Simulation summary

PBEsol run on PdAu3 (I4/mmm, No. 139), compare: elements finished: volume in PBEsol = 16.32 Å³ per atom, formation energy in PBEsol = -0.083 eV per atom; vs expt.: PdAu3 (alloy, Fm-3m): formation enthalpy = -32 kJ/mol, or -0.082 eV/atom (298 K, direct reaction calorimetry)
PBEsol run on ZrNb3C4 (R-3m, No. 166), compare: mixture finished: volume in PBEsol = 11.39 Å³ per atom, formation energy in PBEsol = -0.705 eV per atom